Computed values

crystal, symmetry, case, theory, result, experimental value
AgKSe, "P63/mmc, no. 194", -, "r2SCAN+rVV10 with independent particles and HSE06's gap, where absorption reaches 1 per μm", optical absorption edge taken at α = 1 μm⁻¹ 1.14 eV, -
Cr2CaSe4, "P2/m, no. 10", -, HSE, calculated minimum vertical gap between the valence and conduction bands 1.67 eV, -
ScTaC2, I41/amd, -, r²SCAN, r2SCAN resistivity of a square wire of width 8 nm at 300 K 47.4 micro-ohm cm, -
Al4OsMoLi2, "P4/mmm, no. 123", -, GGA-PBEsol, total magnetic moment per atom 0.0 μ_B/atom, -
ZnNaCsTe2, "C2/c, no. 15", -, r2SCAN+rVV10, formation enthalpy -1.0 eV atom⁻¹, -
Al2Ga3ZnZr2, "I4mm, no. 107", -, GGA-PBEsol, formation enthalpy -0.5 eV atom⁻¹, -
Ti4LiSi4, "C2/m, no. 12", -, r²SCAN, total magnetic moment per atom 0.0 μ_B/atom, -
Ba5Re3O15Br, P63cm, -, HSE, calculated minimum vertical gap between the valence and conduction bands 4.09 eV, -
Nb5Sb4, "I4/m, no. 87", -, r²SCAN, total magnetic moment per atom 0.0 μ_B/atom, -
Os4SrAs12, "Im-3, no. 204", -, "a learned potential, quasi-harmonic to first order, on a structure that the potential relaxed and DFT didn't", "average linear thermal expansion coefficient at 300 K (machine-learning potential) 7.4 ppm/°C; mean α_L (ML potential, 300–1000 K) 7.8 ppm/°C; mean Grüneisen constant at 300 K using a machine-learned force field 1.50; constant-volume temperature derivative of pressure at 300 K from a machine-learned force field 3.17 MPa/K; α_a(300 K) from a machine-learned interatomic potential 7.4 ppm/°C; coefficient of thermal expansion in the b direction at 300 K calculated with a machine learning interatomic potential 7.4 ppm/°C", -
NiBaS2, "P4/nmm, no. 129", -, r²SCAN, current spin polarisation (positive for majority spin) 0.0 %; lowest Drude plasma frequency in any crystal direction 0.84 eV; maximum plasma frequency over all directions 1.70 eV; ρλ 60.3 10⁻¹⁶ Ω m²; ρ_0λ along the optimal transport axis 47.8 10⁻¹⁶ Ω m²; ρλ figure of merit along the least favorable axis 126.5 10⁻¹⁶ Ω m², -
ZrIn3, I4/mmm, -, r²SCAN, density 8.08 g/cm³; ΔE vs. competing phases -15 meV atom⁻¹; atomisation energy per atom 3.56 eV atom⁻¹; electronic density of states at the Fermi level N(E_F) 0.32 per eV per atom, -
TaGaZn2N4, "I-4, no. 82", temperature: 300, r²SCAN, "r2SCAN-BTE phonon thermal conductivity at 300 K, maximised over all directions 47.92 W m-1 K-1; lattice contribution to the thermal conductivity at 300 K (directional average, single isotope per element, r2SCAN + BTE) 50.04 W m-1 K-1; r2SCAN BTE 4ph share of heat-carrying phonon scattering at T = 300 K 5 %; thermal-conductivity-weighted median phonon mean free path at 300 K from r2SCAN BTE calculations 224.3 nm", -
GaGe3HTe4, P3m1, -, r2SCAN+D4, density 5.46 g/cm³; ΔE vs. competing phases 78 meV atom⁻¹, -
ScLuH2Cl2, "R3m, no. 160", -, r2SCAN+rVV10, density 5.04 g/cm³; ΔE vs. competing phases 5 meV atom⁻¹; atomisation energy per atom 4.29 eV atom⁻¹; electronic density of states at the Fermi level N(E_F) 0.17 per eV per atom, -
Bi3HgZr5, "P63/mcm, no. 193", -, "PBEsol, at 300 K with vibrations", PBEsol volume at 300 K including vibrational effects 22.49 Å^3/atom, -
Li2MgSi, F-43m, -, r²SCAN, "highest Γ-point phonon frequency without LO–TO splitting 360 cm^-1; lowest optic-mode frequency ω_opt,min 215 cm^-1; r.m.s. frequency √⟨ω²⟩ of the vibrational modes 260 cm^-1", -
CrLaBaS4, "I4mm, no. 107", -, r2SCAN+rVV10, formation enthalpy -2.0 eV atom⁻¹, -
GaBaSiH, "P-3m1, no. 164", -, r2SCAN+D3, total magnetic moment per atom 0.0 μ_B/atom, -
Li3LuI6, C2/m, -, r2SCAN+rVV10, total magnetic moment per atom 0.0 μ_B/atom, -
dimolybdenum phosphide, "P63/mmc, no. 194", -, r²SCAN, volume 15 Å^3/atom, -
Rh3Hf3Ge2Si, "P-62m, no. 189", -, r²SCAN, total magnetic moment per atom 0.0 μ_B/atom, -
TeSe2, "P-3m1, no. 164", species: O2, r2SCAN+rVV10, energy release (−ΔE) on reactive uptake of O2 3.32 eV per molecule; gravimetric O2 uptake in the first step 11.2 %, -
ordered RbZnAs0.5P0.5, "P-6m2, no. 187", -, r2SCAN+rVV10, formation enthalpy -0.6 eV atom⁻¹, -
BiSnNa2, "P4/mmm, no. 123", -, r2SCAN+rVV10, width of the transparency window above the lowest plasmon 0.04 eV; energy width of the hyperbolic regime 1.26 eV; L* colour parameter 87; lowest plasma energy ħω_p over all polarisations 3.37 eV; solar absorptance α_s (flat surface) 25 %; −ε′/ε″ (633 nm) 7.22, -
Cs2AsF5, "I4mm, no. 107", -, r²SCAN, volume 23 Å^3/atom, -
InCdMg6, "P-6m2, no. 187", -, r²SCAN, density 3.55 g/cm³; ΔE vs. competing phases 0 meV atom⁻¹; atomisation energy per atom 1.81 eV atom⁻¹; electronic density of states at the Fermi level N(E_F) 0.34 per eV per atom, -
Pd2Zr3C, "P4132, no. 213", -, "a learned potential, on a structure that the potential relaxed and DFT didn't", "volume after relaxation with a machine-learning interatomic potential instead of DFT 16.42 Å^3/atom; formation energy from a machine-learning potential on its own relaxed structure without DFT relaxation -0.598 eV atom⁻¹; energy relative to competing phases from a machine-learning potential, on a geometry optimized with the potential but not with DFT 220 meV atom⁻¹", -
AGGS, "I-4, no. 82", -, "r2SCAN, static, by perturbation theory", powder-averaged static SHG coefficient 17.38 pm/V; static SHG d_max (parallel polarizations) 23.74 pm/V, -
Ge2TeI2, R3m, -, vdW-DF-cx, density 5.55 g/cm³, -
ZnGeTe2, P3m1, -, r2SCAN+rVV10, density 5.82 g/cm³; ΔE vs. competing phases 65 meV atom⁻¹; atomisation energy per atom 2.92 eV atom⁻¹, -
β-thorium tetrachloride, -, compare: structure, GGA-PBE, DFT-PBE atomic volume 28.45 Å^3/atom; PBE formation energy -2.215 eV atom⁻¹, "volume 26.98 Å³/atom (diffraction), formation enthalpy -2.467 eV/atom (298 K, solution calorimetry)"